Computed values

HSEsol gives Ti substituting for In (next to 3 As and 1 P) in monoclinic In₄Ga₂PAs₅ (C2, no. 5) (1/12 substitution) (remark: doubtful: a hybrid seldom loses a moment, so this one has probably kept a false state from its start) a calculated largest spacing between adjacent energy levels near the Fermi level of 0.772 eV, a calculated ε(lowest unoccupied) − ε(highest occupied) of 0.000 eV, a net spin magnetization integrated over the cell of 0.000 μB and a largest local magnetic moment (spin contribution) of 0.000 μB.
HSE06 gives Er substituting for Ga (next to 4 P) in orthorhombic Ga₈P₃As₃Sb₂ (Amm2, no. 38) (1/16 substitution) a calculated largest spacing between adjacent energy levels near the Fermi level of 0.891 eV, a calculated ε(lowest unoccupied) − ε(highest occupied) of 0.891 eV, a net spin magnetization integrated over the cell of 3 μB and a largest local magnetic moment (spin contribution) of 3.007 μB.
HSE06 gives Zn substituting for In in tetragonal InAsS₄ (I4̄, no. 82) (1/5 substitution) (remark: doubtful: the moment doesn't fit the electron count, so bands are partly filled on this k-mesh) a calculated largest spacing between adjacent energy levels near the Fermi level of 2.894 eV, a calculated ε(lowest unoccupied) − ε(highest occupied) of 0.000 eV, a net spin magnetization integrated over the cell of 0.500 μB and a largest local magnetic moment (spin contribution) of 0.052 μB.
In the lab, undoped BaSnO3 (perovskite, Pm-3m) shows a band gap of 3.1 eV. HSE06 predicts that Ca substituting for Sn in cubic BaSnO3 (Pm-3m) (1 in 8) has a calculated largest spacing between adjacent energy levels near the Fermi level of 3.430 eV and a calculated ε(lowest unoccupied) − ε(highest occupied) of 0.000 eV.
Experiment gives undoped MgTiO3 (geikielite, R-3) a band gap of 3.7 eV. DD-RSH-CAM predicts that Mn substituting for Ti in LiNbO3-type MgTiO3 (R3c) (12.5% Mn) has a calculated largest spacing between adjacent energy levels near the Fermi level of 5.024 eV, a calculated ε(lowest unoccupied) − ε(highest occupied) of 5.024 eV, a net spin magnetization integrated over the cell of 3 μB and a largest local magnetic moment (spin contribution) of 2.993 μB.
EV93 predicts that rhombohedral HfGe₂Si₃N₈ (R3̄m, no. 166) has a calculated largest spacing between adjacent energy levels near the Fermi level of 1.340 eV and a calculated ε(lowest unoccupied) − ε(highest occupied) of 1.340 eV.
r²SCAN+D3(BJ) gives Sn substituting for Al in beta-aluminum titanate (1/12 substitution) a calculated largest spacing between adjacent energy levels near the Fermi level of 3.481 eV and a calculated ε(lowest unoccupied) − ε(highest occupied) of 0.000 eV.
As measured, undoped Cu2ZnSnSe4 (I-4) has a band gap of 1.0 eV. r²SCAN+rVV10 gives Mo substituting for Sn in kesterite CZTSe (I4̄, no. 82) (1/4 substitution) a calculated largest spacing between adjacent energy levels near the Fermi level of 0.312 eV and a calculated ε(lowest unoccupied) − ε(highest occupied) of 0.312 eV.
HSEsol+SOC gives monoclinic Pb₄Sn₃S₆Se (Cm, no. 8) a calculated largest spacing between adjacent energy levels near the Fermi level of 0.312 eV and a calculated ε(lowest unoccupied) − ε(highest occupied) of 0.312 eV.
PBEsol predicts that As substituting for S (site 1 of 3) in MgZn5S3Te3 (P3m1) (1 in 9) has a calculated largest spacing between adjacent energy levels near the Fermi level of 0.216 eV and a calculated ε(lowest unoccupied) − ε(highest occupied) of 0.000 eV.
B1WC predicts that a neutral Ge vacancy (4-fold site) in monoclinic SnGe₃Si₂N₈ (C2/m, no. 12) (28 atoms per supercell) (remark: doubtful: the moment doesn't fit the electron count, so bands are partly filled on this k-mesh) has a calculated largest spacing between adjacent energy levels near the Fermi level of 1.149 eV, a calculated ε(lowest unoccupied) − ε(highest occupied) of 0.000 eV, a net spin magnetization integrated over the cell of 1.333 μB and a largest local magnetic moment (spin contribution) of 0.500 μB.
PBEsol gives neutral interstitial Sc in monoclinic yttrium scandium indium nitride Y₆ScInN₈ (P2/m, no. 10) (32 atoms per supercell) a calculated largest spacing between adjacent energy levels near the Fermi level of 0.717 eV and a calculated ε(lowest unoccupied) − ε(highest occupied) of 0.000 eV.
PBE0 predicts that a neutral Mg vacancy (next to 1 S and 3 Te) in trigonal Mg₂Zn₂S₃Te (P3m1, no. 156) (32 atoms per supercell) (remark: doubtful) has a calculated largest spacing between adjacent energy levels near the Fermi level of 0.920 eV, a net spin magnetization integrated over the cell of 0.500 μB and a largest local magnetic moment (spin contribution) of 0.139 μB.
HSE06 predicts that a neutral Ag vacancy (site 1 of 2) in monoclinic CsRbAg₂HfSe₄ (P2, no. 3) (36 atoms per supercell) has a calculated largest spacing between adjacent energy levels near the Fermi level of 2.671 eV and a calculated ε(lowest unoccupied) − ε(highest occupied) of 0.000 eV.
PBEsol gives Sb substituting for Si in orthorhombic strontium metasilicate (Pna2₁, no. 33) (1/8 substitution) a calculated largest spacing between adjacent energy levels near the Fermi level of 2.414 eV and a calculated ε(lowest unoccupied) − ε(highest occupied) of 0.618 eV.
DD-RSH-CAM gives In2Al3PSb4 (Imm2) a calculated largest spacing between adjacent energy levels near the Fermi level of 0.914 eV and a calculated ε(lowest unoccupied) − ε(highest occupied) of 0.914 eV.
DD-r²SCANH predicts that monoclinic AgNCO (P2₁/m, no. 11) has a calculated largest spacing between adjacent energy levels near the Fermi level of 3.897 eV and a calculated ε(lowest unoccupied) − ε(highest occupied) of 3.897 eV.
In experiments on undoped GaAs0.25Sb0.75 (alloy, F-43m), the band gap is 0.68 eV (polycrystal, 300 K, optical). HSEsol predicts that Al substituting for Ga (next to 2 As and 2 Sb) in tetragonal ordered GaAs₀.₂₅Sb₀.₇₅ (P4̄m2, no. 115) (1/16 substitution) has a calculated largest spacing between adjacent energy levels near the Fermi level of 0.645 eV and a calculated ε(lowest unoccupied) − ε(highest occupied) of 0.645 eV.
HSE06 predicts that Bi substituting for Sb (site 2 of 3) in tetragonal indium aluminum antimonide In₅AlSb₆ (P4̄m2, no. 115) (1/24 substitution) has a calculated largest spacing between adjacent energy levels near the Fermi level of 0.483 eV and a calculated ε(lowest unoccupied) − ε(highest occupied) of 0.483 eV.
HSE06 gives Gd6AsO8 (Cm) (close pair) a calculated largest spacing between adjacent energy levels near the Fermi level of 2.669 eV, a calculated ε(lowest unoccupied) − ε(highest occupied) of 2.669 eV, a net spin magnetization integrated over the cell of 84 μB and a largest local magnetic moment (spin contribution) of 6.946 μB.
r²SCANh predicts that Al substituting for B in rhombohedral Eu₃B₂O₆ (R3̄c, no. 167) (1/8 substitution) has a calculated largest spacing between adjacent energy levels near the Fermi level of 1.411 eV, a calculated ε(lowest unoccupied) − ε(highest occupied) of 0.239 eV, a net spin magnetization integrated over the cell of 82 μB and a largest local magnetic moment (spin contribution) of 6.719 μB.
HSE06 gives Sb substituting for Si in gittinsite (CaZrSi₂O₇) (1/6 substitution) a calculated largest spacing between adjacent energy levels near the Fermi level of 2.310 eV, a calculated ε(lowest unoccupied) − ε(highest occupied) of 1.875 eV, a net spin magnetization integrated over the cell of 1 μB and a largest local magnetic moment (spin contribution) of 0.231 μB.
HSE06 predicts that Si substituting for Ga (site 2 of 5) in Ga5Al2Sb7 (Cm) (1 in 15) has a calculated largest spacing between adjacent energy levels near the Fermi level of 0.497 eV and a calculated ε(lowest unoccupied) − ε(highest occupied) of 0.000 eV.
r2SCAN predicts that monoclinic barium lutetium indium selenide Ba₂LuInSe₅ (P2₁, no. 4) has a calculated largest spacing between adjacent energy levels near the Fermi level of 1.674 eV and a calculated ε(lowest unoccupied) − ε(highest occupied) of 1.674 eV.